Calculations on SrCaTi2O6 (I-42m) with DFT-PBEsol yield a lattice parameter a of 5.413 angstrom, a unit-cell edge length c of 7.814 angstrom, a volumetric mass density of 4.634 g/cc and a ⟨d_NN⟩ of 2.059 angstrom.

With DFT-PBE, we obtain for MnCoB2 (Pmn21) (+1.2% uniaxial strain along [001]) a lattice parameter a of 3.014 angstrom, a b lattice parameter of 5.283 angstrom, a unit-cell edge length c of 4.060 angstrom, a volumetric mass density of 6.960 g/cc, a ⟨d_NN⟩ of 1.970 angstrom and a min. B–1NN distance of 1.820 angstrom.

With DFT-PBEsol, we obtain for Ge3Si3N8 (C2) (-2% uniaxial strain along [001]) a lattice parameter a of 9.308 angstrom, a b lattice parameter of 6.682 angstrom, a unit-cell edge length c of 6.446 angstrom, a volumetric mass density of 4.742 g/cc, a ⟨d_NN⟩ of 1.759 angstrom and a min. Ge–1NN distance of 1.830 angstrom.

With DFT-PBEsol, we obtain for BaZrS3 (P6_3/mmc) a lattice parameter a of 6.776 angstrom, a unit-cell edge length c of 6.142 angstrom, a volumetric mass density of 4.417 g/cc and a ⟨d_NN⟩ of 2.709 angstrom.

Calculations on Ag2InNbO5 (P4mm) with DFT-r2SCAN yield a lattice parameter a of 3.987 angstrom, a unit-cell edge length c of 8.171 angstrom, a volumetric mass density of 6.437 g/cc and a ⟨d_NN⟩ of 2.090 angstrom.

Calculations on TaMoN2 (P3m1) (-1% uniaxial strain along [0001]) with DFT-r2SCAN yield a lattice parameter a of 2.897 angstrom, a unit-cell edge length c of 11.42 angstrom, a volumetric mass density of 12.20 g/cc, a ⟨d_NN⟩ of 2.182 angstrom, a min. Mo–1NN distance of 2.141 angstrom and a distance from Mo to its farthest first-shell neighbor of 2.221 angstrom.

Calculations on Ag2Li4BiSb (P4/nmm) with DFT-PBEsol yield a lattice parameter a of 4.333 angstrom, a unit-cell edge length c of 15.11 angstrom, a volumetric mass density of 6.723 g/cc, a ⟨d_NN⟩ of 2.862 angstrom, a min. Bi–1NN distance of 2.906 angstrom and a distance from Bi to its farthest first-shell neighbor of 3.064 angstrom.

Calculations on WBiI (P-6m2) (at 4 GPa) with rev-vdW-DF2 yield a lattice parameter a of 3.342 angstrom, a unit-cell edge length c of 14.76 angstrom, a volumetric mass density of 12.09 g/cc, a ⟨d_NN⟩ of 2.844 angstrom, a min. W–1NN distance of 2.808 angstrom and a distance from W to its farthest first-shell neighbor of 2.879 angstrom.

Calculations on Nb2V2CN3 (Cm) with DFT-PBE yield a lattice parameter a of 10.11 angstrom, a b lattice parameter of 3.057 angstrom, a unit-cell edge length c of 5.291 angstrom, a volumetric mass density of 7.054 g/cc, a ⟨d_NN⟩ of 2.056 angstrom and a lattice parameter β (conventional cell) of 100.4 degrees.

With PBE+D3(BJ), we obtain for BaSnF4 (P4/nmm) (-1.6% biaxial strain in the (001) plane) a lattice parameter a of 4.325 angstrom, a unit-cell edge length c of 11.10 angstrom, a volumetric mass density of 5.314 g/cc, a ⟨d_NN⟩ of 2.339 angstrom, a min. Sn–1NN distance of 2.112 angstrom and a distance from Sn to its farthest first-shell neighbor of 2.263 angstrom. In the lab, unstrained BaSnF4 (P4/nmm) shows a = 4.352 Å (298 K, neutron powder diffraction). In the lab, unstrained BaSnF4 (tetragonal, P4/nmm) shows a density of 5.15 g/cm³ (X-ray density).

Calculations on w-BN (at 4 GPa) with DFT-PBE yield a lattice parameter a of 2.544 angstrom, a unit-cell edge length c of 4.206 angstrom, a volumetric mass density of 3.497 g/cc, a ⟨d_NN⟩ of 1.561 angstrom, a min. N–1NN distance of 1.561 angstrom and a distance from N to its farthest first-shell neighbor of 1.575 angstrom. In experiments on BN (wurtzite, P63mc) at ambient pressure, a = 2.55 Å (300 K) and the density is 3.49 g/cm³ (296 K).

With DFT-r2SCAN, we obtain for rock-salt AgCl (Fm-3m) a lattice parameter a of 5.545 angstrom, a volumetric mass density of 5.583 g/cc, a ⟨d_NN⟩ of 2.773 angstrom, a min. Cl–1NN distance of 2.773 angstrom and a distance from Cl to its farthest first-shell neighbor of 2.773 angstrom. As measured, AgCl (Fm-3m) has a = 5.549 Å (chlorargyrite) and a density of 5.6 g/cm³ (cerargyrite).